Calculated properties

ordered In₀.₅Al₀.₂₅Ga₀.₂₅As₀.₂₅Sb₀.₇₅ (#38), +3.6% shear strain between [001] and [010] by r2SCAN+D3(BJ) -> computed E_gap 0.00 eV
wurtzite magnesium telluride (#186) by HSE06 -> computed E_gap 3.28 eV [experiment: band gap = 3.49 eV (β, wurtzite, direct)]
α-manganese(IV) oxide, spins ferromagnetic by PBE -> computed E_gap 0.79 eV [experiment: MnO2 (α, I4/m): band gap = 1.3 eV]
ScCu₂InO₄ (scandium copper indium oxide) (#12), -2% biaxial strain in the (001) plane by LDA -> computed E_gap 1.32 eV
WMoS4 (P-6m2) by LDA -> computed E_gap 0.73 eV [experiment: WMoS4 (alloy, P63/mmc): band gap = 1.4 eV (photoluminescence at ambient conditions)]
GaAl₂N₃ (gallium aluminum nitride) (#156) by PBEsol0 -> computed E_gap 4.91 eV [experiment: GaAl2N3 (alloy, P63mc): band gap = 4.87 eV (film, optical transmittance and reflectance)]
β-beryllium monoxide by GW (G₀W₀@PBE) -> computed E_gap 9.81 eV [experiment: BeO (P63mc): band gap = 10.6 eV]
ordered In₀.₇₅Al₀.₂₅N (#156) by HSE06 -> computed E_gap 1.29 eV
ordered Si₀.₅Sn₀.₅O₂ (#65) by PBE -> computed E_gap 1.50 eV
ordered Si₀.₅Ge₀.₅ (#62), +3% uniaxial strain along [010], other dimensions held by PBE0 -> computed E_gap 1.22 eV [experiment: Si0.5Ge0.5 (alloy, amorphous): optical gap = 1.45 eV (film, hydrogenated a-Si,Ge:H, about 50 at.% Ge, glow discharge, Tauc plot)]
ordered Ti₀.₅Zr₀.₅O₂ (#11) by LDA -> computed E_gap 2.84 eV [experiment: Ti0.5Zr0.5O2 (alloy, Pbcn): band gap = 3.65 eV (diffuse reflectance at room temperature)]
Al₃P₂As (#119) by PBE -> computed E_gap 1.52 eV